Calculated properties

[SevenNet-0 (machine-learned potential)] TaWMoP3 (R3, rhombohedral) (remark: without LO-TO splitting): highest Γ-point phonon frequency = 323 cm^-1
[GGA-PBE] FeSi-type RuSi (P213, cubic), under uniaxial strain of +3% in the [111] direction, other dimensions fixed: average nearest-neighbor distance = 2.402 angstrom, shortest Ru–neighbor distance in the first coordination shell = 2.393 angstrom, distance from ruthenium to the furthest atom in its first coordination sphere = 2.974 angstrom
[GGA-PBE] CuBiOTe (P4/nmm, tetragonal), -1% biaxial strain parallel to (001): volume per atom = 19.9 A^3/atom
[r²SCAN] TaNbO5 (Pmc21, orthorhombic), +3% biaxial strain in (010), no Poisson relaxation (remark: doubtful): me* = 1.10 m_0
[GGA-PBEsol] VNbSi2 (Pmmm, orthorhombic): volume per atom = 14.1 A^3/atom
[LAK] B1 HfN: density of states N(E) averaged over approximately EF ± 0.2 eV = 0.301 states/eV per atom, mean Fermi velocity ⟨vF⟩ = 10.95 10⁵ m/s, G_VRH = 162.3 GPa, VRH Young's modulus = 407.4 GPa, elastic stiffness constant C11 = 593.2 GPa, elastic stiffness constant C12 = 118.5 GPa; vs observed: shear modulus 141 GPa (isotropic average), Young's modulus 411 GPa (rock salt), C11 679 GPa (rock salt), C12 119 GPa (295 K, neutron scattering)
[PBEsol+D3(BJ)] Cs3IBr2 (P-6m2): bulk modulus = 14 GPa
[GGA-PBEsol] Sn2Ge3Si3 (P3m1, trigonal): volume per atom = 24.3 A^3/atom
[PET-OMAD-S (machine-learned potential)] Cu, +1% biaxial strain parallel to (001): volume per atom = 11.4 A^3/atom; vs observed: unstrained Cu (Fm-3m): volume 11.58 Å³/atom (diffraction)
[GGA-PBEsol] PtPdNi2Si4 (Pm, monoclinic), +1.5% uniaxial strain parallel to [010]: distance from silicon to the furthest atom in its first coordination sphere = 2.751 angstrom, average lateral strain = -0.572 %
[RPBE] GaVC2 (P3m1), +4.5% uniaxial strain along [0001], other dimensions held: theoretical band gap = 0.00 eV
[MACE-MPA-0 (machine-learned potential)] AlB2-type ScB2, -1.5% uniaxial strain parallel to [1-100] (remark: without LO-TO splitting): highest Γ-point phonon frequency = 767 cm^-1